Nb3VSe2 (P4mm) by HSE06+D3(BJ) -> computed energy gap 0.00 eV
ilmenite-type MnNiO3, ε_biax = -2% in the (0001) plane by vdW-DF-cx -> computed energy gap 0.73 eV; vs measured: MnNiO3 (rhombohedral, R-3): band gap = 2.2 eV (nanostructure, UV-visible absorption)
O5Ta2 (#65), +3.6% [100]/[010] shear strain by HSE06 hybrid DFT -> computed energy gap 3.72 eV; vs measured: unstrained O5Ta2 (phase not stated): band gap = 4.0 eV
AlCuIr2 (#99) by LDA (VWN) -> computed energy gap 0.00 eV
MgPb2SnSe4 (C2/m) by HSE06 hybrid DFT -> computed energy gap 0.70 eV
Al3AuSc2 (#166) by HSE03+SOC -> computed energy gap 0.00 eV
AsPTaV (#44) by DFT (PBEsol) -> computed energy gap 0.00 eV
Ti2TaNbC4 (P4mm) by HISS -> computed energy gap 0.00 eV
Sc2O3 (R-3) by evGW@r2SCAN -> computed energy gap 7.62 eV; vs measured: Sc2O3 (cubic, Ia-3): band gap = 6.0 eV
Ge3HfMn3Sc2 (#38) by TPSS -> computed energy gap 0.00 eV
MgLaAu2Zn2 (P-3m1) by SCAN+rVV10 -> computed energy gap 0.00 eV
GaInSSe (#160) by HSE06 hybrid DFT -> computed energy gap 0.00 eV
C2GeSc6Si (#225), ε_biax = +0.8% in the (001) plane by v2-sregTM -> computed energy gap 0.00 eV
SnV (#139) by HSE03 -> computed energy gap 0.00 eV
D022 Pd3Ta (#139) by TM -> computed energy gap 0.00 eV
B2Ta (#59) by DFT-LDA -> computed energy gap 0.00 eV; vs measured: B2Ta (P6/mmm): band gap = 0 eV (metallic, no gap)